DFT results

PBE0 gives CaAlSiN3 (Cc, No. 9) a volume of 11.7 Å³/atom. r2SCAN+D4 gives rhombohedral Sb2Te3 (R-3m) a volume of 33.1 Å³/atom. When it is measured, the volume is 31.97 Å³/atom (302 K, diffraction). vdW-DF-cx predicts that GdAg2 (I4/mmm) has a volume of 21.2 Å³/atom. In experiments on it, the volume is 21.84 Å³/atom (diffraction). r2SCAN meta-GGA gives Ba2GaSe4 (P2_1/c, No. 14) a volume of 31.1 Å³/atom. PBE0 predicts that rock-salt LaSe (Fm-3m) has a volume of 28.0 Å³/atom. In experiments on it, the volume is 27.82 Å³/atom (diffraction). HSE06+D3 gives TiRh (P4/mmm, No. 123) a volume of 13.9 Å³/atom. Experimentally, it has a volume of 14.60 Å³/atom (diffraction). PBE0 predicts that MnBr2 (P-3m1) has a volume of 31.3 Å³/atom. DFT-LDA gives C15 LaPt2 (Fd-3m, No. 227) a volume of 19.0 Å³/atom. In experiments on LaPt2 (Fd-3m), the volume is 19.43 Å³/atom (diffraction). revPBE+D3 gives calcite-type MgCO3 a volume of 9.5 Å³/atom. Experimentally, it has a volume of 9.29 Å³/atom (diffraction). HSE06 hybrid DFT gives Cs2Ba3(P2O7)2 (P212121) a volume of 18.0 Å³/atom. In experiments on Cs2Ba3(P2O7)2 (P212121), the volume is 17.60 Å³/atom (296 K, diffraction). r2SCAN+rVV10 predicts that Ba3V2O8 (R-3m, No. 166) has a volume of 15.6 Å³/atom. In experiments on it, the volume is 15.88 Å³/atom (diffraction). SCAN gives LiIn (Fd-3m, No. 227) a volume of 19.6 Å³/atom. Experimentally, LiIn (Fd-3m) has a volume of 19.53 Å³/atom (diffraction). r2SCAN+D3 gives double perovskite Sr2AlNbO6 a volume of 11.7 Å³/atom. BLYP predicts that o-SiP (remark: it relaxed far from the starting structure) has a volume of 36.1 Å³/atom. Experiment gives it a volume of 20.64 Å³/atom (293 K, diffraction). revPBE gives A15 Nb3Ir a volume of 17.4 Å³/atom. Measurements on Nb3Ir (Pm-3n) find a volume of 16.92 Å³/atom (diffraction). vdW-DF2 gives BiMn2O5 (Pbam) a volume of 12.5 Å³/atom. When it is measured, the volume is 11.59 Å³/atom (diffraction).